Calculated properties

SnSi7 (P-43m), Ga substitutional on Sn, substitution level 1/4 | MACE-MPA-0 (machine-learned potential) | substitutional energy -0.39 eV
rocksalt strontium sulfide | r2SCAN+D3(BJ) | cell volume per atom 27.2 Å³/atom; vs observed: volume = 27.27 Å³/atom (diffraction)
arsenopyrite iron arsenic sulfide (010) surface, film thickness 8.4 Å | LDA (remark: doubtful) | calculated bandgap 0.00 eV; vs observed: bulk FeAsS (P21/c): band gap = 0.78 eV
Ge2HfSi3N8 (Pm) | PBE (remark: doubtful: it includes the strain energy of another functional's geometry) | enthalpy of mixing ΔH_mix from the P21/m end members GeSi2N4 and GeHf2N4 89.02 meV atom⁻¹
SnPbGe2Se4 (Pm) | rVV10 | lattice parameter a 4.519 Å | unit-cell parameter b 4.129 Å | cell length c 11.60 Å | mass per unit volume 6.036 g cm⁻³ | average nearest-neighbor distance 2.670 Å | avg. NN distance (Se) 2.618 Å
PdTeSe (11-20) surface (P3m1), film thickness 3.9 Å | PBEsol | IP 4.27 eV
Pd3Li (Pm-3m), In substitutional on Li, substitution level 1/8 | PBE | lattice parameter a 3.908 Å | mean distance between the dopant and its 12 nearest neighbours 2.805 Å | ΔV_atom/V_atom 1.763 %
LaYAlGaO6 (R3), Zn substituting for Al, 1 in 4 | SevenNet-l3i5 (machine-learned potential) | substitutional energy 5.46 eV
NbWSe4 (P-3m1) | rev-vdW-DF2 | DOS within ~0.4 eV of EF 0.411 states/eV per atom
InAl3As4 (P-4m2), neutral Al vacancy (site 2 of 2), cell size N_atoms = 32 | PBE | mean radial shift ⟨Δr⟩ of the defect's first neighbours (negative if inward) -0.064 Å | maximum change in position of a host atom 0.097 Å
AlCu (100) surface (C2/m), film thickness 17.3 Å | PBE | DOS within ~0.2 eV of EF 0.319 states/eV per atom
GaAl2P3 (100) surface (I-4m2), film thickness 7.7 Å | PBEsol | specific surface energy 0.95 J m⁻²